Simulation summary

Crystal & Symmetry & Case & Theory & Computed band gap [eV] & expt. \\
\hline
Y$_2$ScAlO$_6$ & P$\bar{6}$m2 & with the lattice vectors of La$_2$ScAlO$_6$ & B3LYP & 5.03 & - \\
hexagonal LiO & P63/mmc & +0.5% uniaxial strain along [11-20] & GW (G₀W₀@PBE) & 5.31 & unstrained LiO (P63/mmc): optical gap = 3.0 eV (powder, 295 K, UV/Vis diffuse reflectance) \\